Formula; Symmetry; System; lab value; Method; Average volume per atom [A^3/atom]
Au2Zn3O6; No. 66; -; -; r²SCAN; 13.6
Cu2Ti5O11; P-1; -; -; r²SCAN; 12.9
In8Ge7O24(CO4); Cm; no spin; -; r²SCAN; 12.5
ZrBaN2; No. 129; -; -; GGA-PBEsol; 17.8
MoHfO5; No. 15; -; -; r²SCAN; 16.2
Ni4ZnO5; No. 12; -; -; r²SCAN+U; 9.3
Sn2Zn2SbAs3; No. 5; -; -; r²SCAN+rVV10; 26.4
PtRbCs3Te; No. 31; -; -; r²SCAN+rVV10; 42.7
Cs2HfO4; No. 15; -; -; HSEsol; 19.3
TiGe2O6; No. 162; -; -; HSE; 9.5
Ti2Os3Si; Cmmm; -; -; r²SCAN; 13.9
Sn3Ni20B6; No. 225; -; volume = 10.26 Å³/atom (diffraction); r²SCAN; 10.2
GaCa3O; No. 74; -; -; r²SCAN; 21.7
r-BN; R3m; -; BN (F-43m): volume = 5.91 Å³/atom (diffraction); r²SCAN; 9.3
Mg4W3O14; C2/c; -; -; r²SCAN+U; 11.2
BaTe3O9; P21/m; -; -; HSE; 14.6